Calculated properties

When TiGeO4 (I41/a) is calculated with HSE06+BSE, the exciton binding energy (lowest direct state) is 0.437 eV, the E$_{opt}$ (first bright exciton) is 3.850 eV, the strong-absorption onset (α = 10 μm⁻¹) is 3.702 eV, the reflectance (589 nm) is 18.67 % and the real refractive index (589 nm) is 2.522.
When Ba6SnGeO2 (Pmma) (2 + 2 superlattice) is calculated with SevenNet-l3i5 (machine-learned potential), the bulk modulus is 38 GPa.
When Al$_{10}$MoW (P312) (superlattice with a 1 + 1 repeat) is calculated with EAM (force field), the G$_{VRH}$ is 20.61 GPa, the aggregate Young's modulus Y (VRH) is 56.24 GPa, the Γ-point frequency of the computational cell's topmost phonon branch is 280.0 cm⁻¹, the Poisson's ratio (Hill) is 0.364, the longitudinal acoustic velocity (polycrystalline average) is 4.643 km/s and the v$_t$ (polycrystal) is 2.145 km/s.
When NbSe (P-6m2) is calculated with DFT-PBEsol, the average DOS within approximately ±0.4 eV of the Fermi level is 0.653 states/eV per atom.
We ran rVV10 on AcClHI (R3m) (remark: doubtful) and found that its directionally averaged hole effective mass (harmonic mean) is 1.723 m0.
When Cu$_6$Mg$_4$PdPt (R$\bar{3}$m) (superlattice with a 1 + 1 repeat) is calculated with MACE-MPA-0 (machine-learned potential), the mean atomic volume is 15.1 Å3/atom.
When AgCuIrNb (Pmmm) is calculated with PET-MAD-S 1.6 (machine-learned potential), the enthalpy of formation is 0.08 eV/atom.
We ran PET-OMat-S (machine-learned potential) on Fe3Co3Ni2 (P2/m) (1 + 1 superlattice) and found that its enthalpy of formation is 0.00 eV/atom.
We ran DFT-PBEsol on CCrHfN (I$\bar{4}$m2) (superlattice with a 1 + 1 repeat) and found that its bulk modulus is 242 GPa.
When NaTiS$_2$ (sodium titanium disulfide) (P$\bar{3}$m1) is calculated with DFT (r2SCAN), the average DOS within approximately ±0.4 eV of the Fermi level is 0.568 states/eV per atom.
We ran PET-OMat-S+D3(BJ) (machine-learned potential) on Al$_2$AsP$_2$SbTl$_2$ (Pmm2) (superlattice with a 1 + 1 repeat) and found that its enthalpy of formation is 0.00 eV/atom.
When Ru$_2$Y$_3$Zn (P4/mmm) is calculated with DFT (r2SCAN), the enthalpy of formation is -0.40 eV/atom.
We ran DFT (r2SCAN) on CuGaHg$_2$S$_4$ (I$\bar{4}$2m) (remark: doubtful: the gap is so narrow that the bands may be inverted) and found that its conduction-band effective mass is 0.05 m0.
When Au$_2$Ba$_2$GaSn (P2$_1$/c) (superlattice with a 2 + 2 repeat) is calculated with DFT (r2SCAN), the mean atomic volume is 27.5 Å3/atom.
When P$_4$Sc$_2$Ti$_3$Zr$_3$ (Pmm2) (superlattice with a 1 + 1 repeat) is calculated with PET-OMAD-S (machine-learned potential), the G$_{VRH}$ is 67.98 GPa, the aggregate Young's modulus Y (VRH) is 173.5 GPa, the Poisson's ratio (Hill) is 0.276, the longitudinal acoustic velocity (polycrystalline average) is 6.469 km/s, the v$_t$ (polycrystal) is 3.598 km/s and the Debye temperature (elastic) is 467.4 K.
When Co$_2$CuSn (P4/mmm) is calculated with SevenNet-l3i5 (machine-learned potential), the mean atomic volume is 13.4 Å3/atom.
When Ca2Mg4Se3S3 (P2/m) (1 + 1 superlattice) is calculated with hybrid DFT (HSE06), the enthalpy of formation is -1.70 eV/atom.
We ran DFT-PBEsol on Ba2CoGe (R3m) and found that its average DOS within approximately ±0.4 eV of the Fermi level is 1.120 states/eV per atom.
We ran DFT (r2SCAN) on BaSrAu3Al4As (P-4m2) (2 + 2 superlattice) and found that its mean atomic volume is 22.0 Å3/atom.
We ran DFT-PBEsol on Pb$_2$Pd$_2$SSe (P2$_1$) (superlattice with a 4 + 4 repeat) and found that its average DOS within approximately ±0.4 eV of the Fermi level is 0.310 states/eV per atom.
We ran DFT-PBEsol on BaGeSi (P2/c) (superlattice with a 2 + 2 repeat) and found that its Debye temperature (elastic) is 287.6 K.
We ran DFT-PBEsol on AgAu$_8$PdSr$_2$ (P$\bar{6}$m2) (superlattice with a 1 + 1 repeat) and found that its enthalpy of formation is -0.45 eV/atom.
Experimentally, FeV (Pm-3m) has a net moment of 0.41 μB/atom (roughly). We ran TM on CsCl-type FeV and found that its total magnetic moment per atom is 0.40 μB per atom.
In experiments on WB2 (hexagonal), the density is 12.75 g/cm³. When WB2 (R-3m) is calculated with DFT (r2SCAN), the unit cell dimension a is 3.011 angstrom, the c is 20.97 angstrom, the crystallographic density D$_x$ is 12.43 g/cc, the mean nearest-neighbour distance is 1.935 angstrom and the average distance between W and its 10 nearest neighbours is 2.343 angstrom.
We ran Stillinger-Weber (force field) on Hg5SSeTe4Zn (P3m1, #156) (SL with (m, n) = (2, 2)) and found that its mean atomic volume is 30.2 Å3/atom.
We ran MEAM (force field) on Mn2FeNi (Cmmm) and found that its mean atomic volume is 11.9 Å3/atom.
When O$_4$SnV (Cmmm) (superlattice with a 1 + 1 repeat) is calculated with TASK, the maximum atom-resolved spin moment is 1.140 μ_B.
When CdHgMg$_4$S$_2$SeTe$_3$ (Cm) (superlattice with a 1 + 1 repeat) is calculated with hybrid DFT (HSE06) (remark: doubtful: the cells may differ in a second way, such as a distortion that only some of them made, so their differences needn't come from the stated change), the average distance between Hg and its 4 nearest neighbours is 2.755 angstrom and the average distance between Cd and its 4 nearest neighbours is 2.735 angstrom.
When AlGaVZn (Pmm2) (superlattice with a 4 + 4 repeat) is calculated with vdW-DF, the average DOS within approximately ±0.4 eV of the Fermi level is 0.579 states/eV per atom.
When CsSbSr (P4/nmm) is calculated with mBJ, the calculated energy gap is 2.26 eV.
We ran MACE-MPA-0 (machine-learned potential) on Fe$_4$TaZn (F$\bar{4}$3m) and found that its longitudinal acoustic velocity (polycrystalline average) is 5.398 km/s, its v$_t$ (polycrystal) is 2.849 km/s and its Debye temperature (elastic) is 404.5 K.
When Ag$_2$Bi$_2$S$_3$Se$_3$Sr$_2$ (P$\bar{1}$) (superlattice with a 2 + 2 repeat) is calculated with hybrid DFT (HSE06), the enthalpy of formation is -0.92 eV/atom.